Simulation summary

| crystal | space group | system | functional | remark | result | measured |
|---|---|---|---|---|---|---|
| cubic NiMoSi | F4̄3m, no. 216 | Co_{Ni} center, 12.5% Co doping | DFT-PBE | - | lattice constant a 5.596 Å; mean distance from the doped site to its 8 nearest neighbours 2.408 Å; change in volume per atom -0.351 % | - |
| Li4AgCl5 | R-3m | Hg substituting for Li (site 2 of 2), 1 in 12 | DFT-PBE | - | lattice constant a 3.768 Å; lattice constant c 45.97 Å; mean distance from the doped site to its 6 nearest neighbours 2.997 Å; change in volume per atom 3.847 % | - |
| monoclinic NbHfS₄ | P2/m, no. 10 | Sb_{Nb} center, 1/4 substitution | PBE+D3(BJ) | - | lattice constant a 5.694 Å; lattice constant b 3.531 Å; lattice constant c 6.148 Å; mean distance from the doped site to its 6 nearest neighbours 2.614 Å; change in volume per atom 4.271 % | - |
| orthorhombic AlSc₂N₃ | Immm, no. 71 | biaxial ε_∥ = -1.5% in (001) ∥ {110}_cubic | DFT-PBEsol | - | lattice constant a 3.015 Å; lattice constant b 4.353 Å; lattice constant c 9.223 Å | - |
| monoclinic Sn₂Si₃Ge₅ | Cm, no. 8 | Al_{Sn} center (site 2 of 2), 1/6 substitution | DFT-PBE | - | lattice constant a 7.098 Å; lattice constant b 4.105 Å; lattice constant c 17.07 Å; mean distance from the doped site to its 4 nearest neighbours 2.475 Å; change in volume per atom -1.802 % | - |
| cubic Ga₃AlP₄ | P4̄3m, no. 215 | Cd_{Al} center, 1/4 substitution | DFT-PBEsol | - | lattice constant a 5.465 Å; mean distance from the doped site to its 4 nearest neighbours 2.484 Å; change in volume per atom 1.064 % | - |
| InGaAs2 | P3m1 | - | DFT-PBEsol | - | lattice constant a 4.141 Å; lattice constant c 20.57 Å | - |
| orthorhombic Al₄AgNiCo₂ | Pmmm, no. 47 | - | DFT-PBEsol | - | lattice constant a 2.877 Å; lattice constant b 5.784 Å; lattice constant c 6.021 Å | - |
| CrSiTe3 | R-3 | - | PBE+D3(BJ) | - | lattice constant a 6.743 Å; lattice constant c 19.82 Å | a = 6.76, c = 20.67 Å (rhombohedral layered, hexagonal setting, X-ray diffraction) |
| tetragonal NiPt₂Fe | P4/mmm, no. 123 | Ga_{Ni} center, 1/8 substitution | DFT (LDA) | not the ground state | lattice constant a 3.800 Å; lattice constant c 3.584 Å; mean distance from the doped site to its 12 nearest neighbours 2.669 Å; change in volume per atom 0.772 % | - |
| B11 AgTi | - | Hf_{Ti} center, 12.5% Hf doping | DFT-PBEsol | - | lattice constant a 2.903 Å; lattice constant c 8.023 Å; mean distance from the doped site to its 12 nearest neighbours 2.889 Å; change in volume per atom 1.950 % | - |
| tetragonal Hg₂MnS₃ | I4̄m2, no. 119 | P_{S} center (next to 2 Hg and 2 Mn), 1/12 substitution | DFT-PBEsol | - | lattice constant a 4.055 Å; lattice constant c 16.77 Å; mean distance from the doped site to its 4 nearest neighbours 2.373 Å; change in volume per atom -1.252 % | - |
| trigonal NbSiC₂ | P3m1, no. 156 | P_{C} center (site 2 of 6), 1/18 substitution | DFT-PBEsol | - | lattice constant a 3.200 Å; lattice constant c 16.78 Å; mean distance from the doped site to its 4 nearest neighbours 2.369 Å; change in volume per atom 2.108 % | - |
| PbSn4Se5 | I4/mmm | - | DFT-PBE | - | lattice constant a 4.301 Å; lattice constant c 30.43 Å | - |
| RhPtO4 | Pmmm | - | DFT-PBE | - | lattice constant a 3.167 Å; lattice constant b 6.438 Å; lattice constant c 6.451 Å; density 9.139 g/cm³; mean distance to the nearest neighbour 1.986 Å; mean distance from Rh to its 6 nearest neighbours 1.999 Å | - |
| tetragonal WSi₂ | I4/mmm, no. 139 | - | DFT-PBE | - | lattice constant a 3.232 Å; lattice constant c 7.875 Å; density 9.690 g/cm³; mean distance to the nearest neighbour 2.614 Å; mean distance from Si to its 10 nearest neighbours 2.634 Å | a = 3.2, c = 7.81 Å (C11b), density 9.86 g/cm³ |